[HSE] Ga2Al2AsSb3 (Pm), neutral Sb-on-As antisite (next to 1 Al and 3 Ga), 32-atom cell: theoretical largest energy gap near the Fermi level = 1.317 eV, theoretical gap between the highest occupied and lowest unoccupied levels = 1.317 eV
[GGA-PBEsol] ZrTi2N3 (I4/mmm), neutral Zr vacancy, 30-atom cell: DOS near E_F (about ±0.4 eV) = 0.336 states/eV per atom
[r²SCAN] Au1 Ba1 O2 (C2/m, No. 12), (110) face, d_slab = 14.7 Å: surface energy σ = 1.2 J m⁻²
[r2SCAN+SOC] L12 TaRh3: formation energy per atom = -0.6 eV per atom
[GGA-PBEsol] L12 TaCo3 (Pm-3m, No. 221), Be_Co defect, sublattice concentration 1/24: substitution energy E_sub = 0.2 eV
[SevenNet-l3i5 (machine-learned potential)] ZrGeO4 (P4/nbm): Hill-averaged shear modulus G_H = 71.43 GPa, aggregate Young's modulus Y (VRH) = 193.9 GPa, highest zone-center phonon frequency of the computed cell = 747.9 1/cm, Poisson's ratio (Voigt–Reuss–Hill average) = 0.357, polycrystalline longitudinal sound velocity = 7.399 km/s, isotropic aggregate V_S = 3.486 km/s
[HSE] Au2 Ba1 Ca2 (Cmc21, No. 36), (010) face, d_slab = 14.6 Å: theoretical band gap = 0.0 eV
[WC] Pb2 Se1 Te1 (P2/m, No. 10), (110) face, d_slab = 7.7 Å: E_vac − E_VBM = 4.7 eV
[GGA-PBEsol] YSc7N8 (Fm-3m), neutral Sc vacancy (site 1 of 2), 32-atom cell (remark: doubtful): total spin moment m_s of the cell = 0.306 Bohr magnetons, largest local spin magnetic moment μ_spin = 0.046 Bohr magnetons
[PET-OMAD-S+D3(BJ) (machine-learned potential)] Ag2 Si1 Sr1 Te4 (I222, No. 23), In_Si defect, sublattice concentration 1/4: substitution energy E_sub = -0.2 eV
[r2SCAN+SOC] KCdBiCl6 (P312), (11-20) surface, 6.9 Å film (remark: doubtful: it includes the strain energy of another functional's geometry): surface energy σ = 0.2 J m⁻²
[SG4] Ge7 S1 Se3 Te3 (Cm, No. 8), Bi_Ge defect (site 2 of 7), sublattice concentration 1/28 (remark: doubtful: it includes the strain energy of another functional's geometry): substitution energy E_sub = 0.6 eV
[vdW-DF2] Ca6AuAg (I4/mmm), (100) surface, 13.0 Å film: workfunction = 3.1 eV
[r²SCAN] Ir1 Si1 Zr1 (Pnma, No. 62): DOS near E_F (about ±0.4 eV) = 0.501 states/eV per atom
[HSE] Pd1 Si3 Sr1 (I4mm, No. 107), (100) face, d_slab = 6.4 Å: theoretical band gap = 0.0 eV
[GGA-PBEsol] Ga2 Ge4 La3, film, in (001) orientation,, approximately 8 Å thick, indexed in the ordered unit cell, with In on the outermost Ga sites: average nearest-neighbor distance = 2.727 Å, thickness t measured between outermost atomic centres = 6.543 Å, minimum distance d_min from a substitution site to any atom in the rest of the slab = 2.584 Å
[r2SCAN+SOC] β1-Cu3Al, Ga_Al defect, sublattice concentration 1/8: substitution energy E_sub = 0.4 eV
[HSE] Mo1 Pt3 (Pmmm, No. 47), (110) face, d_slab = 9.0 Å: DOS near E_F (about ±0.2 eV) = 0.646 states/eV per atom
[r²SCAN] As1 Rh1 Ti1 (F-43m, No. 216): m_h* (harmonic average over directions) = 0.543 m0
[HSE] As4 Ga1 In3 (P-4m2, No. 115), In_Ga (q = 0) defect, 32-site supercell: theoretical largest energy gap near the Fermi level = 0.536 eV, theoretical gap between the highest occupied and lowest unoccupied levels = 0.536 eV; vs lab value: undoped In0.75Ga0.25As (alloy, F-43m): band gap = 0.57 eV (12 K, band-to-band photoluminescence peak)
[HISS] Al1 Cu5 Hg2 (Fmmm, No. 69): DOS near E_F (about ±0.4 eV) = 0.196 states/eV per atom
[GGA-PBEsol] Al1 Ta1 W2 (Immm, No. 71): bulk modulus = 231 GPa
[GGA-PBEsol] WMnFeAl (F-43m): elastic modulus C44 = 152.7 GPa, Poisson's ratio (Voigt–Reuss–Hill average) = 0.261, polycrystalline longitudinal sound velocity = 6.521 km/s, isotropic aggregate V_S = 3.710 km/s, θ_D from the mean sound velocity = 533.5 K
[r²SCAN] Be1 Hg3 S3 Te1 (Amm2, No. 38) (remark: doubtful): formation energy per atom = -0.3 eV per atom